tetragonal BCuSSe in P$\bar{4}$ | SCAN | directionally averaged hole effective mass (harmonic mean): 0.649 m_e
MoIr7 in P-6m2 | GGA-PBEsol | crystal density: 21.12 g/cm^3 | mean nearest-neighbour distance: 2.696 Å | lattice parameter a: 5.471 Å | c lattice constant: 4.372 Å | avg. NN distance at the Ir site (12 neighbors): 2.716 Å
CaSnO3 in R-3, +0.75% shear strain between [0001] and [1-100] | HSE | computed minimum direct band gap: 5.108 eV | strain energy E$_s$: 0.137 meV/atom | stress in shear: 0.445 GPa
W2C in P-31m, -0.8% uniaxial strain along [0001] | r²SCAN | mean transverse normal strain: 0.293 %
CrMoC2 in P-6m2 | r²SCAN | elastic modulus C$_{13}$: 178.8 GPa | elastic modulus C$_{33}$: 853.7 GPa | elastic modulus C$_{44}$: 256.2 GPa | ν$_H$: 0.223 | longitudinal acoustic velocity (polycrystalline average): 9.412 km/s | transverse elastic wave velocity in the polycrystal: 5.623 km/s
ZrTeFI in R3m, on the lattice of ZrTeHI | HLE17 | electron effective mass m*: 0.88 m_e
crystalline borazine (BH$_2$N) | rVV10 (remark: without LO-TO splitting) | top zone-centre optical mode: 3476 cm-1 [lab value: highest zone-centre phonon 3442 cm⁻¹ (105 K, ATR infrared spectroscopy)]
orthorhombic Br$_3$CsPb in Cmcm | r²SCAN | ΔE$_f$: -1.61 eV/atom
orthorhombic AlGaLaZn$_2$ in Imm2, at a pressure of 8 GPa | r²SCAN | lattice parameter a: 4.128 Å | lattice constant b: 4.136 Å | c lattice constant: 10.57 Å | crystal density: 6.743 g/cm^3 | mean nearest-neighbour distance: 2.594 Å | minimum distance from Ga to its nearest neighbors: 2.422 Å
SiGe5O12 in Cm, at 4.5 GPa | evGW0@r²SCAN | computed minimum direct band gap: 7.188 eV
trigonal BaCd$_2$P$_2$ in P$\bar{3}$m1 | GGA-PBEsol | volume: 24.8 Å³ per atom
cubic ordered Cs$_{0.25}$Li$_{0.75}$TaS$_3$ in Im$\bar{3}$ | r²SCAN | ΔE$_f$: -1.15 eV/atom
monoclinic GeO$_3$Si in P2/c | LDA | directionally averaged hole effective mass (harmonic mean): 3.262 m_e
trigonal C$_3$SiTaV in P3m1, +1% [1$\bar{1}$00] uniaxial strain, lateral dimensions fixed | optB88-vdW | average DOS within approximately ±0.2 eV of the Fermi level: 0.476 states/eV per atom
orthorhombic MgO$_4$V$_2$ in Cmcm, ferromagnetic | HSE12s | net magnetization: 0.57 Bohr magnetons per atom
hexagonal CsS$_2$Tm in P6$_3$/mmc | r²SCAN | volume: 28.5 Å³ per atom